r2SCAN+SOC gives La₂Ni₃Sn in P6̄m2, #187 (keeping the La₂Ni₃Ge lattice) a density of states within about 0.2 eV of the Fermi energy of 0.742 states/eV per atom.
r2SCAN+D3(BJ) gives bismuth sulfobromide in P2₁/m, #11 ((100) plane strained biaxially by +0.8%) (remark: without LO-TO splitting) a maximum zone-center phonon frequency (no LO-TO splitting) of 271 cm^-1. Experimentally, BiSBr (Pnma) has a highest zone-centre phonon of 287 cm⁻¹ (at room temperature, by Raman spectroscopy, on crystals).
optB88-vdW gives ScNi₃B₂ in P6/mmm, #191 a volume per atom of 10.5 Å3/atom.
DFT-LDA gives Bi4Te3S3 in Pmn21 (+0.75% shear strain between [010] and [100]) a theoretical minimum vertical band gap of 0.668 eV. Experiment gives unstrained Bi2Te1.5S1.5 (alloy, R-3m) a band gap of 0.2 eV (ARPES at 10-80 K).
DFT (PBEsol) predicts that Zn₃Al in C2/m, #12 (+2% biaxial strain parallel to (010), zero out-of-plane strain) (remark: without LO-TO splitting) has a maximum zone-center phonon frequency (no LO-TO splitting) of 257 cm^-1.
DFT (r2SCAN) predicts that Al₂BPAs₂ in P3m1, #156 ((0001) plane strained biaxially by -1%) has a volume per atom of 18.8 Å3/atom.
DFT-LDA predicts that GaSn₂ in C2/m, #12 has a theoretical electronic band gap of 0.00 eV.
CHGNet 0.3.0 (machine-learned potential) gives ordered Ba₃In₀.₅Ga₀.₅O₅ in I4̄2m, #121 (+3% biaxial strain parallel to (001), zero out-of-plane strain) a strain-induced change in total energy of 11.55 meV per atom and an average in-plane stress (tensile positive) of 2.901 GPa.
DFT (r2SCAN) gives ordered Ba₂Si₀.₅Ge₀.₅O₄ in Pmn2₁, #31 (under 8 GPa) (remark: without LO-TO splitting) a maximum zone-center phonon frequency (no LO-TO splitting) of 950 cm^-1.
PET-OMAD-S (machine-learned potential) gives La3ScS4 in Cmmm a bulk modulus K of 101 GPa.
r2SCAN+D3(BJ) gives chalcopyrite copper aluminum disulfide (uniaxially strained by +3% along [001]) a theoretical minimum vertical band gap of 2.360 eV. When unstrained CuAlS2 (chalcopyrite, I-42d) is measured, the band gap is 3.5 eV (298 K).
DFT (r2SCAN) gives monoclinic copper germanium sulfide in Cc, #9 (uniaxially strained by -0.8% along [001]) (remark: without LO-TO splitting) a maximum zone-center phonon frequency (no LO-TO splitting) of 399 cm^-1.